Calculated properties

[CHGNet 0.3.0 (machine-learned potential)] Ag4ClI3 in Cm, at 0.5 GPa: volume per atom = 33.3 Å³ per atom
[PBEsol] AgCuCoSn in F-43m, on the lattice of AgCuAuSn: DOS within ~0.2 eV of E_F = 0.878 states/eV per atom, Fermi velocity averaged over the Fermi surface = 3.392 10⁵ m/s, spin polarization near E_F = -55.48 %, largest on-site spin moment = 1.285 μB
[PBEsol] V2SiN2S2 in P-6m2, -1.6% biaxial strain in the (0001) plane: volume per atom = 11.0 Å³ per atom
[rSCAN] Fe2S3 in R-3c: theoretical band gap = 0.00 eV
[WC] trigonal PbGe₂C₃ in P3m1 (remark: doubtful: it includes the strain energy of another functional's geometry): enthalpy of formation = 0.85 eV/atom
[mBJ] tetragonal titanium orthosilicate in P4̄2₁m: directionally averaged hole effective mass (harmonic mean) = 2.088 m_0
[rev-vdW-DF2] orthorhombic iron monoselenide in Cmme, -1.2% isotropic strain within the (001) plane: unit-cell parameter a = 5.025 angstrom, lattice constant b = 5.117 angstrom, c-axis length = 5.628 angstrom, density = 6.188 g/cm³, mean nearest-neighbour distance = 2.329 angstrom, minimum distance from Se to its nearest neighbors = 2.329 angstrom [lab value: FeSe (Cmme): a = 5.309, b = 5.331, c = 5.487 Å (50 K, neutron powder diffraction, on the paper's own axes); unstrained FeSe (P4/nmm): density = 6.7 g/cm³ (300 K)]
[r2SCAN] germanium(II) telluride, nanosheet, strained +0.5% along both in-plane axes: total energy per atom referenced to zero strain = 0.291 meV/atom, mean in-plane 2D stress (positive = tensile) = 0.226 N/m